hexagonal Cu3Ta7O19 (P63/mcm) by r2SCAN+U -> bulk modulus 199 GPa
tetragonal ZrSnO4 (P-421m) by r2SCAN -> magnetic moment 0.0 μB/atom
LiNbO3-type MgTiO3 (R3c) by r2SCAN -> volume 10 Å³/atom [experiment: MgTiO3 (R-3): volume = 10.25 Å³/atom (diffraction)]
orthorhombic BaB4O7 (Pmn21) by r2SCAN -> bulk modulus 169 GPa